Formula & Space group & Theory & Remark & Result & experiment \\
\hline
BaGa2Ge2O8 & P21/c & r2SCAN+D3 & - & cell parameter a 8.796 Å; cell parameter along the b axis 9.919 Å; unit cell dimension c 9.282 Å; lattice parameter β 90.28 deg & - \\
anatase TiO$_2$ & #141 & HSE06 hybrid DFT & - & cell parameter a 3.761 Å; unit cell dimension c 9.588 Å & a = 3.784, c = 9.507 Å (anatase) \\
Hg$_3$Se$_2$Br$_2$ & #12 & r2SCAN-L & - & cell parameter a 17.901 Å; cell parameter along the b axis 9.545 Å; unit cell dimension c 9.974 Å; lattice parameter β 90.69 deg & a = 17.529, b = 9.408, c = 9.775 Å (on the paper's own axes) \\
rhombohedral B$_4$C & - & HSE06 hybrid DFT & - & cell parameter a 5.616 Å; unit cell dimension c 12.045 Å & a = 5.6, c = 12.07 Å \\
full-Heusler Ni$_2$HfSn & #225 & DFT (PBEsol) & - & cell parameter a 6.199 Å & a = 6.237 Å (AlCu2Mn type, powder) \\
Li2Pt3B & P4332 & optB88-vdW & - & cell parameter a 6.841 Å & a = 6.755 Å (filled β-Mn type) \\
KOH & #14 & r2SCAN meta-GGA & - & cell parameter a 5.596 Å; cell parameter along the b axis 3.965 Å; unit cell dimension c 7.840 Å; lattice parameter β 110.85 deg & a = 5.947 Å (77 K, neutron powder diffraction, on the paper's own axes) \\
corundum-type Rh$_2$O$_3$ & - & DFT (PBEsol) & - & cell parameter a 5.110 Å; unit cell dimension c 13.827 Å & a = 5.11, c = 13.82 Å (corundum type) \\
NaCrSi$_2$O$_6$ pyroxene & - & r2SCAN0 & - & cell parameter a 9.536 Å; cell parameter along the b axis 8.667 Å; unit cell dimension c 5.255 Å; lattice parameter β 107.79 deg & a = 9.567, b = 8.695, c = 5.263 Å (10 K, neutron powder diffraction, on the paper's own axes) \\
K$_2$AgVS$_4$ & #70 & r2SCAN meta-GGA & - & cell parameter a 5.802 Å; cell parameter along the b axis 13.041 Å; unit cell dimension c 22.320 Å & a = 5.807, b = 12.939, c = 22.296 Å (diffraction, on the paper's own axes) \\
Pd2Ga & Pnma & RPBE & - & cell parameter a 5.642 Å; cell parameter along the b axis 4.131 Å; unit cell dimension c 7.955 Å & a = 5.493, b = 4.064, c = 7.814 Å (diffraction, on the paper's own axes) \\
Be$_2$SiO$_4$ & #148 & BEEF-vdW & - & cell parameter a 12.603 Å; unit cell dimension c 8.341 Å & a = 12.472, c = 8.252 Å (phenacite) \\
spinel CoCr2O4 & Fd-3m & AM05 & - & cell parameter a 8.218 Å & a = 8.335 Å (cubic spinel, ceramic, powder diffraction) \\
C14 ZrAl$_2$ & - & r2SCAN+rVV10 & - & cell parameter a 5.274 Å; unit cell dimension c 8.714 Å & a = 5.282, c = 8.748 Å (Zn2Mg type) \\
B$_6$P & #166 & DFT (PBE) & - & cell parameter a 5.992 Å; unit cell dimension c 11.853 Å & a = 5.984, c = 11.85 Å (rhombohedral) \\
Cs$_2$AgF$_4$ & #64 & vdW-DF2 & - & cell parameter a 14.676 Å; cell parameter along the b axis 6.604 Å; unit cell dimension c 6.604 Å & - \\
Sb2O3 & Fd-3m & rev-vdW-DF2 & - & cell parameter a 11.186 Å & a = 11.152 Å (senarmontite, cubic, 299 K) \\
Zn$_2$P$_2$S$_6$ & #12 & B3LYP & it relaxed far from the starting structure & cell parameter a 6.092 Å; cell parameter along the b axis 10.553 Å; unit cell dimension c 11.131 Å; lattice parameter β 102.96 deg & a = 5.98, b = 10.347, c = 6.806 Å (295 K, powder XRD, on the paper's own axes) \\
Ti$_3$O$_5$(OH)$_2$ & #12 & PBE0 & - & cell parameter a 16.282 Å; cell parameter along the b axis 3.727 Å; unit cell dimension c 9.406 Å; lattice parameter β 99.66 deg & - \\
face-centered cubic Rh & - & OFR2 & - & cell parameter a 3.786 Å & a = 3.804 Å (cF4) \\
Yb2Ti2O7 & Fd-3m & revPBE+D3 & - & cell parameter a 10.054 Å & a = 10.03 Å (pyrochlore) \\
B2 ScCu & - & HSE06 hybrid DFT & - & cell parameter a 3.266 Å & a = 3.257 Å (experimental lattice constant quoted from earlier work) \\
Heusler Pd2TiSn & Fm-3m & optB88-vdW & - & cell parameter a 6.459 Å & a = 6.335 Å (cubic MnCu2Al-type full Heusler, 300 K, powder XRD) \\
CsSCN & #62 & AM05 & - & cell parameter a 8.173 Å; cell parameter along the b axis 6.585 Å; unit cell dimension c 8.455 Å & a = 7.978, b = 6.332, c = 8.332 Å (diffraction, on the paper's own axes) \\